{"formula": "hexagonal FeSe", "sg": "P63/mmc", "case": "(10-10) surface, 9.9 Å film", "xc": "CHGNet 0.3.0 (machine-learned potential)", "specific surface energy [J/m2]": 0.3}
{"formula": "InScN2", "sg": "Cm", "case": "O substituting for N (site 2 of 6), 1 in 18", "xc": "PBEsol", "a [Å]": 12.51, "lattice constant b [Å]": 3.541, "lattice constant c [Å]": 8.240, "⟨d⟩ from the doped site to its 4 NNs [Å]": 2.190, "volumetric strain based on volume per atom [%]": 0.683}
{"formula": "TiTaSi2", "sg": "R-3m", "case": "neutral H in an interstitial position, 28-site supercell, all Δμ = 0 relative to the elemental phases", "xc": "PBE", "formation energy E_f [eV]": 1.0}
{"formula": "Ti2MoCo2Si3", "sg": "Cmcm", "xc": "SevenNet-l3i5 (machine-learned potential)", "bulk modulus K [GPa]": 197}
{"formula": "HFeSe2", "sg": "Pnnm", "xc": "PBE", "maximum site-projected spin moment [μB]": 0.794}
{"formula": "MgZn3", "sg": "P6_3/mmc", "xc": "r2SCAN", "D(E) averaged from about 0.4 eV below to about 0.4 eV above E_F [states/eV per atom]": 0.234}
{"formula": "MgAl(10-10)", "sg": "R-3m", "case": "thickness t = 6.2 Å", "xc": "MACE-MPA-0 (machine-learned potential)", "specific surface energy [J/m2]": 0.7}
{"formula": "Sn2Si2CGe3", "sg": "Pmm2", "case": "Ga-for-Sn substitution (next to 2 C), Ga doping level: 25%", "xc": "LDA", "D(E) averaged from about 0.4 eV below to about 0.4 eV above E_F [states/eV per atom]": 0.170}
{"formula": "LiPt(11-20)", "sg": "P-6m2", "case": "thickness t = 8.3 Å", "xc": "RPBE", "remark": "doubtful: it includes the strain energy of another functional's geometry", "specific surface energy [J/m2]": 1.3}
{"formula": "AuH4CoO4", "sg": "P-1", "case": "atomically thin sheet, number of layers: 2", "xc": "rVV10", "remark": "doubtful: the cells may differ in a second way, such as a distortion that only some of them made, so their differences needn't come from the stated change", "cleavage energy [J/m2]": -0.2}
{"formula": "In4TeSeS2", "sg": "P3m1", "case": "neutral vacancy on the In sublattice (site 1 of 4), 32-site supercell, all Δμ = 0 relative to the elemental phases", "xc": "PBE+D3(BJ)", "formation energy E_f [eV]": 1.3}
{"formula": "PbZrO3", "sg": "P4mm", "experiment": "PbZrO3 (Pbam): density 8.3 g/cm³", "xc": "PBE", "a [Å]": 4.164, "lattice constant c [Å]": 4.318, "ρ [g/cm3]": 7.684, "mean NN distance [Å]": 2.150, "⟨d_NN⟩ for Zr [Å]": 1.979}
{"formula": "CoAl2", "sg": "P-3m1", "xc": "PBEsol", "a [Å]": 2.755, "lattice constant c [Å]": 6.068, "ρ [g/cm3]": 4.699, "mean NN distance [Å]": 2.431, "shortest nearest-neighbor distance [Å]": 2.431}
{"formula": "WSeS", "sg": "C2/m", "case": "atomically thin sheet, number of layers: 3", "experiment": "WSeS (P3m1): optical gap 1.9 eV (film, 1 layer, 0 K, photoluminescence)", "xc": "PBE", "computed electronic band gap [eV]": 1.2}
{"formula": "Bi2InSb3Te9", "sg": "Cm", "case": "atomically thin sheet, layer count 1", "xc": "PBE+D3(BJ)", "remark": "doubtful", "E_vac − E_VBM [eV]": 5.0}
{"formula": "Zr3ScB2C4", "sg": "Amm2", "xc": "LDA", "remark": "doubtful: it includes the strain energy of another functional's geometry", "alloy formation enthalpy from the I4/mmm parent compounds Sc2BC2 and Zr2BC2 [meV/atom]": -20.85}
{"formula": "Ga4As3N", "sg": "P-43m", "case": "P-for-As substitution, 1 out of 12", "xc": "PBEsol", "a [Å]": 5.358, "⟨d⟩ from the doped site to its 4 NNs [Å]": 2.354, "volumetric strain based on volume per atom [%]": -0.754}
{"formula": "Au2S", "sg": "Pn-3m", "case": "Bi-for-S substitution, 1 out of 8", "xc": "PBE", "a [Å]": 5.428, "⟨d⟩ from the doped site to its 4 NNs [Å]": 2.667, "volumetric strain based on volume per atom [%]": 5.943}
{"formula": "Ga3AlIn2N6", "sg": "P31m", "case": "(10-10) surface, 14.8 Å film", "xc": "optB88-vdW", "CBM depth below vacuum [eV]": 4.2}
{"formula": "In3GaAs2Sb2", "sg": "Cm", "case": "(010) surface, 6.6 Å film", "xc": "optB88-vdW", "remark": "doubtful: it includes the strain energy of another functional's geometry", "specific surface energy [J/m2]": 0.6}
{"formula": "NaLi3H4", "sg": "Pm-3m", "xc": "vdW-DF-cx", "alloy formation enthalpy from the Fm-3m parent compounds NaH and LiH [meV/atom]": 53.28}
{"formula": "C15 HfV2", "case": "Ta-for-Hf substitution, 1 out of 8", "xc": "PET-OMat-S (machine-learned potential)", "substitution energy E_sub [eV]": -0.3}
{"formula": "Cu2ZnSnS4", "sg": "I-4", "case": "Au-for-Zn substitution, 1 out of 4", "xc": "PBEsol", "substitution energy E_sub [eV]": 1.9}
{"formula": "ScAlGa2O6", "sg": "R3", "xc": "MACE-MPA-0 (machine-learned potential)", "G_H [GPa]": 85.07, "modulus of elasticity (Hill average) [GPa]": 222.2, "max. Γ phonon freq. (computed cell) [cm⁻¹]": 657.0, "alloy formation enthalpy from the R3c parent compounds AlGaO3 and ScGaO3 [meV/atom]": 18.77, "Voigt-Reuss-Hill Poisson ratio ν_VRH": 0.306, "longitudinal acoustic velocity (polycrystalline average) [km/s]": 7.781}
{"formula": "In2GaN3", "sg": "P6_3mc", "case": "O-for-N substitution (next to 1 Ga and 3 In), 1 out of 18", "xc": "PBEsol", "a [Å]": 3.418, "lattice constant c [Å]": 16.82, "⟨d⟩ from the doped site to its 4 NNs [Å]": 2.139, "volumetric strain based on volume per atom [%]": 0.514}
{"formula": "Ag2Al3", "case": "(001) thin film, ≈10-Å-thick layer with the outermost Al substituted by In, indices in the ordered crystal's lattice basis", "xc": "PBE", "remark": "doubtful", "D(E) averaged from about 0.2 eV below to about 0.2 eV above E_F [states/eV per atom]": 0.372}
{"formula": "MgZn3O4", "sg": "P3m1", "case": "Ga-for-Zn substitution (site 1 of 3), 1 out of 12", "xc": "PBE", "substitution energy E_sub [eV]": -0.1}
{"formula": "Cu2GeSe3(010)", "sg": "Cc", "case": "thickness t = 17.9 Å", "experiment": "bulk Cu2GeSe3 (Cc): band gap 0.81 eV (300 K, optical absorption edge)", "xc": "PBE", "remark": "doubtful: the gap is so narrow that the bands may be crossed or inverted", "computed electronic band gap [eV]": 0.1}
{"formula": "SrAg4AsSb", "sg": "R3m", "case": "Ge substituting for As, 1 in 4", "xc": "MS2", "D(E) averaged from about 0.4 eV below to about 0.4 eV above E_F [states/eV per atom]": 0.192}
{"formula": "Ta2WMo2", "sg": "Fmmm", "case": "(010) surface, 4.6 Å film", "xc": "PET-OMat-S (machine-learned potential)", "specific surface energy [J/m2]": 2.6}
{"formula": "CuCrS2", "sg": "R3m", "case": "Br-for-S substitution (6-fold site), 1 out of 14", "xc": "PBE", "remark": "doubtful: the moment doesn't fit the electron count, so bands are partly filled on this k-mesh", "cell spin magnetic moment [μB]": 21.51, "maximum site-projected spin moment [μB]": 2.968}
{"formula": "TiNbSi4(010)", "sg": "Amm2", "case": "thickness t = 5.3 Å", "xc": "PBE", "remark": "doubtful: it includes the strain energy of another functional's geometry", "specific surface energy [J/m2]": 2.0}